| Crystal | Symmetry | System | Theory | Remark | top zone-centre optical mode [cm^-1] | experiment |
|---|---|---|---|---|---|---|
| Zn2Hg2SeTe3 | Pmm2 | - | SevenNet-0 (machine-learned potential) | without LO-TO splitting | 160 | - |
| CuAu-ordered Ga0.5Al0.5N | - | - | SevenNet-l3i5 (machine-learned potential) | without LO-TO splitting | 703 | - |
| β-MoSi2 | - | uniaxial strain ∥ [1-100]: +2.4%, transverse dimensions constant | PET-OMAD-S (machine-learned potential) | without LO-TO splitting | 396 | unstrained MoSi2 (I4/mmm): highest zone-centre phonon = 440 cm⁻¹ (Raman scattering) |
| BaPd5 | P6/mmm, no. 191 | - | DFT (PBE) | without LO-TO splitting | 214 | - |
| KCuNbN2 | P-4m2 | - | PET-OMat-S (machine-learned potential) | without LO-TO splitting | 437 | - |
| alpha-LiAlO2 | - | - | CHGNet 0.3.0+D3(BJ) (machine-learned potential) | without LO-TO splitting | 645 | - |
| Ba2SrSn3O9 | Cmmm, no. 65 | - | MACE-MPA-0 (machine-learned potential) | without LO-TO splitting | 695 | - |
| half-Heusler TiCoAs | - | P = 10 GPa | DFT (PBEsol) | without LO-TO splitting | 322 | - |
| Li2LaGa | Fm-3m, no. 225 | - | DFT (PBE) | without LO-TO splitting | 318 | - |
| rock-salt ZnO | Fm-3m, no. 225 | - | DFT (LDA) | without LO-TO splitting | 246 | ZnO (P63mc): highest zone-centre phonon = 552 cm⁻¹ (the silent B1 mode, at 10 K, by inelastic neutron scattering, on a single crystal) |
| In4GaAlAs6 | P3m1, no. 156 | - | PET-MAD-S 1.6 (machine-learned potential) | without LO-TO splitting | 366 | - |
| NbO | Pm-3m, no. 221 | -1% (001) biaxial strain | DFT (PBEsol) | without LO-TO splitting | 546 | - |
| ordered Hg0.5Zn0.5Se | P3m1, no. 156 | - | DFT (PBEsol) | without LO-TO splitting | 207 | - |
| WP | P-6m2, no. 187 | - | DFT (PBE) | without LO-TO splitting | 394 | - |
| MgPbO2 | P4mm, no. 99 | - | vdW-DF-cx | doubtful: it relaxed to a cell whose proportions differ from the given one's by over 8%; without LO-TO splitting | 536 | - |
| Cs2PtCl6 | Fm-3m, no. 225 | [001] axis strained uniaxially by +1.5% | DFT (PBE) | without LO-TO splitting | 317 | unstrained Cs2PtCl6 (Fm-3m): highest zone-centre phonon = 335 cm⁻¹ (powder, Raman) |